Crystal, Symmetry, System, lab value, Method, Remark, Result
RbCuMnTe2, I-4m2, -2.4% uniaxial strain along [001], -, r²SCAN, -, magnetic moment per atom 1.00 Bohr magnetons per atom
Ba2PbO2S2, "P2_1/m, #11", -, -, vdW-DF-C09, -, calculated VBM–CBM gap 1.19 eV
C6H18N8O6Te2, "P-1, #2", -, -, r2SCAN+D3(BJ), -, arithmetic mean of the Voigt and Reuss shear moduli 10.26 GPa; VRH-averaged elastic modulus E 25.57 GPa; Poisson's ratio (Voigt–Reuss–Hill average) 0.246
Pd2Au3In2, "C2/m, #12", -, -, r²SCAN, -, atomic volume 17.6 Å3/atom
LiYbAg2Sb2, P-3m1, -3% biaxial strain in the (0001) plane, -, r²SCAN, -, a-axis length 4.452 Å; c 7.515 Å; D_calc 8.230 g/cc; mean nearest-neighbour distance 2.814 Å; shortest center-to-vertex distance in the Li coordination polyhedron 2.737 Å; longest Li–neighbour distance in the first coordination sphere 2.737 Å
Rh5RuAl6, "Cmmm, #65", -, -, r2SCAN+rVV10, -, ΔE_f -1.12 eV per atom
MoAsP, P2/c, -, -, r²SCAN, -, mean distance d_avg of the 8 nearest atoms from the Mo site 2.587 Å
Rn, "Im-3m, #229", P = 6 GPa, -, HSE06+BSE, -, refractive index at 589 nm including excitonic effects 2.113
monoclinic yttria, -, P = 5 GPa, "Y2O3 (C2/m): a = 13.892, b = 3.494, c = 8.614 Å (synchrotron powder XRD, on the paper's own axes); Y2O3 (monoclinic, C2/m) at ambient pressure: density 5.41 g/cm³ (theoretical (X-ray) density)", r²SCAN, -, a-axis length 13.73 Å; length of lattice vector b 3.466 Å; c 8.532 Å; D_calc 5.622 g/cc; mean nearest-neighbour distance 2.216 Å; shortest center-to-vertex distance in the O coordination polyhedron 2.159 Å
VHf2SeS5, "Cm, #8", P = 2 GPa, -, r2SCAN-L, -, calculated VBM–CBM gap 0.00 eV
C24H18N6, P-1, at 1.5 GPa, -, rVV10, doubtful: the cell isn't fully relaxed, min. optical phonon freq. at Γ (imag. as negative) 53.48 cm⁻¹
Fe4Co2PdNi, "Amm2, #38", -, -, PET-OMat-S (machine-learned potential), -, ΔE_f 0.04 eV per atom
FeIr4In3, P4/mmm, -, -, HSE, -, atomic volume 15.9 Å3/atom
C5H4P2O3Te2, "P-1, #2", -, -, HSE06+D3(BJ), -, ΔE_f 0.03 eV per atom
AgCuInGaSe4, I-4, "+3% biaxial strain in the (100) plane, other dimensions held", -, HSE, -, mean nearest-neighbour distance 2.525 Å; shortest center-to-vertex distance in the In coordination polyhedron 2.647 Å; longest In–neighbour distance in the first coordination sphere 2.650 Å
Zr5In2Ge, "I4/mmm, #139", -, -, PET-OMat-S (machine-learned potential), -, B_0 97 GPa